Calculated properties

compound & symmetry & case & observed & functional & remark & calculated E_gap [eV] \\
\hline
Pb3Ba & R-3m, No. 166 & - & band gap = 0 eV (a metal, no gap) & HSE12s & - & 0.00 \\
Nb2MgS4 & Pnnm, No. 58 & (001)-oriented surface, d_slab = 8.4 Å & - & r²SCAN+rVV10 & doubtful: the gap is so narrow that the bands may be crossed or inverted & 0.14 \\
Sc4CoCu3 & P4/mmm & (110) surface, 6.7 Å film & - & HISS & - & 0.00 \\
TaCoCuAl & P4mm & (110) surface, 9.9 Å film & - & HSE06 & - & 0.00 \\
Sr2Zn3 & Cmce & - & - & HSE06 & - & 0.00 \\
VHfTaC3 & I4mm & - & - & HSE06 & - & 0.00 \\
AuPt2Sr6 & P-31m, No. 162 & (11-20)-oriented surface, d_slab = 3.7 Å & - & HISS & - & 0.00 \\
Ga4InAs4Sb & Imm2, No. 44 & (100)-oriented surface, d_slab = 6.2 Å & - & HSE06 & - & 0.56 \\
tetragonal perovskite HfSrO3 & - & - & HfSrO3 (cubic perovskite, Pm-3m): band gap = 6.1 eV & GW (G₀W₀@HSE06) & - & 6.39 \\
ZrNaS2 & R-3m, No. 166 & (11-20)-oriented surface, d_slab = 5.4 Å & - & HSE06 & - & 0.00 \\
Pt3NiSr2SiGe3 & P-4m2, No. 115 & - & - & HSE06 & - & 0.00 \\
LuTeH & P-6m2, No. 187 & (11-20)-oriented surface, d_slab = 3.9 Å & - & HISS & - & 1.89 \\
La4RhPd & P4/mcc & - & - & WC & - & 0.00 \\
Ta2Mn3Si & P63/mmc & (10-10) surface, 8.3 Å film & - & HSE06 & - & 0.00 \\
Ir2EuSi2 & I4/mmm, No. 139 & - & band gap = 0 eV (a metal, no gap) & PBEsol+U & - & 0.00 \\
Mo3S2SeTe3 & Cm & - & - & HSE06 & - & 1.17 \\
MoPd2 & R-3m & (0001) surface, 6.7 Å film & - & HSE06 & - & 0.00 \\
ZrTi4Ir & C2/m & (100) surface, 12.1 Å film & - & HSE03 & - & 0.00 \\
Ni6Sc2Si & P-3m1, No. 164 & (0001)-oriented surface, d_slab = 5.3 Å & - & HSE06 & - & 0.00 \\
W3Ti & R-3m, No. 166 & (0001)-oriented surface, d_slab = 4.6 Å & - & PBEsol & - & 0.00 \\
ordered Mg0.5Cd0.5Te & Cm, No. 8 & (010)-oriented surface, d_slab = 11.4 Å & - & HSE06 & - & 2.67 \\
rutile (TiO2) & - & (110)-oriented surface, d_slab = 6.5 Å & bulk TiO2 (rutile, P42/mnm): band gap = 3.03 eV & SCAN & - & 2.75 \\
GaZr4C & P4/mcc, No. 124 & - & - & HSE06 & - & 0.00 \\
ZnPt5Sc2 & - & slab cut parallel to the (100) plane, thickness ≈ 8 Å, indices referred to the ordered cell, Ir substituted for the outermost Pt & - & HSE06 & - & 0.00 \\